{"compound": "Mn2CaCs2Te4", "space_group": "C2/m, No. 12", "method": "DFT (PBEsol)", "volume [Å³ per atom]": 34.6}
{"compound": "Sn2GeSi", "space_group": "I-42d, No. 122", "method": "r2SCAN meta-GGA", "volume [Å³ per atom]": 27.9}
{"compound": "Ni3Pd", "space_group": "I4/mmm, No. 139", "method": "EAM (force field)", "shear modulus (Hill average) [GPa]": 61.13, "Young's modulus (Hill average) [GPa]": 162.3, "elastic constant C11 [GPa]": 201.5, "elastic constant C12 [GPa]": 136.1, "elastic constant C13 [GPa]": 133.7, "elastic constant C33 [GPa]": 204.4}
{"compound": "CdFe3", "space_group": "Pm-3n, No. 223", "method": "DFT (PBEsol)", "volume [Å³ per atom]": 13.2}
{"compound": "C2Cl4N3P", "space_group": "Cmcm, No. 63", "method": "mTASK", "hole mass (harmonic mean over directions) [m_e]": 2.207}
{"compound": "BiMgSeS", "space_group": "R3m, No. 160", "method": "DFT (PBEsol)", "formation energy [eV per atom]": -0.65}
{"compound": "AuFe8", "space_group": "Immm, No. 71", "system": "alternating spin-up and spin-down (001) planes", "method": "MS-PBEl", "remark": "doubtful: the cells may differ in a second way, such as a distortion that only some of them made, so their differences needn't come from the stated change", "density of states within about 0.4 eV of the Fermi level [states/eV per atom]": 1.050, "largest spin moment on one atom [μB]": 2.083}
{"compound": "C18H16Cl2N4Pd", "space_group": "P-1, No. 2", "system": "at a pressure of 1.5 GPa", "lab value": "C18H16Cl2N4Pd (P-1): a = 7.166, b = 7.916, c = 9.529 Å (293 K, X-ray diffraction, on the paper's own axes)", "method": "HSE06+D3", "lattice constant a [Å]": 6.861, "lattice constant b [Å]": 7.563, "lattice constant c [Å]": 9.196, "density [g/cm³]": 1.952, "mean distance to the nearest neighbour [Å]": 1.200, "shortest distance from Cl to its first shell of neighbours [Å]": 2.290}
{"compound": "NbLiSe3", "space_group": "R-3, No. 148", "method": "MACE-MPA-0 (machine-learned potential)", "lowest optical phonon at the zone centre (negative if imaginary) [cm⁻¹]": 29.56}
{"compound": "Au2PtLu3", "space_group": "P4/mmm, No. 123", "method": "r2SCAN meta-GGA", "formation energy [eV per atom]": -1.07}
{"compound": "Mn2PdCo5", "space_group": "R3m, No. 160", "method": "r2SCAN meta-GGA", "volume [Å³ per atom]": 12.3}
{"compound": "Co5Sc", "space_group": "P6/mmm, No. 191", "method": "vdW-DF-C09", "remark": "doubtful: it includes the strain energy of another functional's geometry", "formation energy [eV per atom]": -0.09}
{"compound": "CdAs2", "space_group": "I4122, No. 98", "system": "(100) plane strained biaxially by +1.6%, remaining dimensions unchanged", "method": "PET-OMAD-S (machine-learned potential)", "energy relative to the unstrained cell [meV/atom]": 3.765, "mean in-plane stress, positive in tension [GPa]": 1.459}
{"compound": "PbGeSeO6", "space_group": "P312", "system": "-1.5% uniaxial strain along [0001]", "method": "N12", "energy relative to the unstrained cell [meV/atom]": 1.416, "uniaxial stress, positive in tension [GPa]": -1.868}
{"compound": "Mg2SiGeO6", "space_group": "P1, No. 1", "system": "+1.5% [001] uniaxial strain", "method": "rigid-ion Morse (force field)", "remark": "doubtful: it relaxed to a cell whose proportions differ from the given one's by over 8%", "volume [Å³ per atom]": 10.5}
{"compound": "ZnFe2Si", "space_group": "P4/mmm, No. 123", "system": "+4.5% [001] uniaxial strain", "method": "DFT-LDA", "density of states within about 0.2 eV of the Fermi level [states/eV per atom]": 1.012, "mean Fermi velocity [10⁵ m/s]": 2.651, "spin polarisation near the Fermi level [%]": -57.35, "largest spin moment on one atom [μB]": 0.688, "magnetocrystalline anisotropy (positive for an easy axis) [meV/atom]": 0.038, "magnetocrystalline anisotropy per volume (positive for an easy axis) [MJ/m³]": 0.549}
{"compound": "Bi3SbS2Te4", "space_group": "R3m, No. 160", "system": "(0001) biaxial strain, ε = -2.4%", "method": "rev-vdW-DF2", "computed smallest direct gap [eV]": 0.623}
{"compound": "B-Ta2O5", "system": "(100) biaxial strain, ε = -2%", "method": "BEEF-vdW", "hole mass (harmonic mean over directions) [m_e]": 4.068}
{"compound": "CSi4", "space_group": "I41/amd", "method": "DFT (PBEsol)", "elastic Debye temperature [K]": 666.5}
{"compound": "As2S3", "space_group": "Pnma, No. 62", "lab value": "As2S3 (amorphous): optical gap = 2.41 eV (295 K, Tauc plot)", "method": "rMGGAC", "computed band gap [eV]": 1.73}
{"compound": "Al4Cu2Ni", "space_group": "Cmmm, No. 65", "method": "MS2", "remark": "doubtful: it includes the strain energy of another functional's geometry", "formation energy [eV per atom]": -0.33}
{"compound": "TlLa3", "space_group": "Pm-3m, No. 221", "method": "PBEsol+SOC", "density of states within about 0.2 eV of the Fermi level [states/eV per atom]": 1.362}
{"compound": "C6H4F4Br2P2", "space_group": "P-1, No. 2", "system": "at a pressure of 1.5 GPa", "method": "r2SCAN+D3(BJ)", "computed smallest direct gap [eV]": 3.133}
{"compound": "GaInP2", "space_group": "P3m1, No. 156", "lab value": "Ga0.5In0.5P (alloy, F-43m): band gap = 1.9 eV (298 K, direct, random alloy (disordered Ga/In))", "method": "r2SCANh", "computed smallest direct gap [eV]": 1.408}
{"compound": "KIrS2", "space_group": "R-3m", "method": "HSE06 hybrid DFT", "computed smallest direct gap [eV]": 2.496, "shear modulus (Hill average) [GPa]": 45.03, "Young's modulus (Hill average) [GPa]": 113.3, "elastic constant C11 [GPa]": 192.9, "elastic constant C12 [GPa]": 53.73, "elastic constant C13 [GPa]": 42.00}
{"compound": "RhCo4", "space_group": "I4/m, No. 87", "method": "r2SCAN meta-GGA", "lattice constant a [Å]": 5.709, "lattice constant c [Å]": 3.577, "density [g/cm³]": 9.648, "mean distance to the nearest neighbour [Å]": 2.506}
{"compound": "Na4SeO5", "space_group": "I4, No. 79", "method": "EV93", "electron effective mass [electron masses]": 0.58}
{"compound": "Rh3Hf2Y2", "space_group": "R-3m, No. 166", "method": "TM", "density of states within about 0.2 eV of the Fermi level [states/eV per atom]": 0.586}
{"compound": "Ga6NP5", "space_group": "P3m1, No. 156", "system": "(0001) plane strained biaxially by +1%, remaining dimensions unchanged", "method": "DFT (PBEsol)", "energy relative to the unstrained cell [meV/atom]": 2.072, "mean in-plane stress, positive in tension [GPa]": 2.119}
{"compound": "Co2Y2O5", "space_group": "P42/m, No. 84", "method": "PBEsol+DMFT", "largest lasting moment of a d shell in the paramagnet [μB]": 0.983, "largest instantaneous moment of a d shell [μB]": 1.542, "mass enhancement of the quasiparticles": 3.333}
{"compound": "Al5As4Sb", "space_group": "R-3m", "method": "PET-OMAD-S (machine-learned potential)", "volume [Å³ per atom]": 19.0}
{"compound": "PtS2O6F2", "space_group": "P-3, No. 147", "method": "DFT-LDA", "volume [Å³ per atom]": 12.5}